DFT results

EuSrNF [R3m]; SevenNet-0 (machine-learned potential); formation energy: -2.0 eV/atom
ordered Hf0.25Zr0.75O2 [Amm2], uniaxial ε_[100] = +1.5%, ε⊥ = 0; HSE06@PBE; theoretical band gap: 6.0 eV
ZrTa4C5 [R-3m], (0001)-plane biaxial strain: -3%; r2SCAN; density of states within about 0.2 eV of the Fermi level: 0.258 states/eV per atom
AuInTe2 [P-6m2]; PBE+D3(BJ); density of states within about 0.4 eV of the Fermi level: 0.484 states/eV per atom
Na3Ca2Cl7 [I4/mmm]; PBEsol; density: 1.928 g/cm³; mean distance to the nearest neighbour: 2.703 Å; lattice constant a: 5.283 Å; lattice constant c: 24.52 Å; mean distance from the Na site to its first shell of neighbours: 3.532 Å
Fe9PtPdNi [Amm2], (100)-plane biaxial strain: -1.5%; EAM (force field); energy relative to the unstrained cell: 1.200 meV/atom; mean in-plane stress, positive in tension: -1.206 GPa
InSn [Cmme], at a pressure of 1 GPa; PBE; lowest optical phonon at the zone centre (negative if imaginary): 18.83 cm⁻¹
Ba3Ti2SnO9 [Cmmm], at a pressure of 2.5 GPa; PBE; theoretical smallest direct gap: 2.392 eV
MoPtS4 [P2/m]; LDA; density of states within about 0.2 eV of the Fermi level: 0.548 states/eV per atom
ordered AlP0.5As0.5 [P3m1], under uniaxial strain of -1% in the [0001] direction; PBE; energy relative to the unstrained cell: 0.987 meV/atom; uniaxial stress, positive in tension: -1.411 GPa
Ga4Se3S [P3m1], +1% uniaxial strain along [1-100]; PBEsol+D3(BJ); electron effective mass: 0.12 m_e
In2O [Pn-3m], at a pressure of 2 GPa; PET-OMat-S (machine-learned potential) (remark: without LO-TO splitting); highest zone-center phonon: 293 cm-1
BCl3 [P63/m]; WC; volume: 24 Å³/atom [experimental value: volume 26.21 Å³/atom (diffraction)]
ordered Mg0.5Zn0.5O [P3m1], (10-10)-plane biaxial strain: -2%; rigid-ion Morse (force field); energy relative to the unstrained cell: 8.880 meV/atom; mean in-plane stress, positive in tension: -7.917 GPa
ordered Mg0.25Cd0.25Zn0.5O [Amm2], [001], [010] shear strain component = +2.25%; PBEsol; mean distance to the nearest neighbour: 1.989 Å; shortest distance from Mg to its first shell of neighbours: 1.978 Å; longest distance from Mg to its first shell of neighbours: 2.024 Å
Ge2InTaO6 [P4/mmm]; r²SCAN+rVV10 (remark: doubtful); hole mass (harmonic mean over directions): 0.746 m_e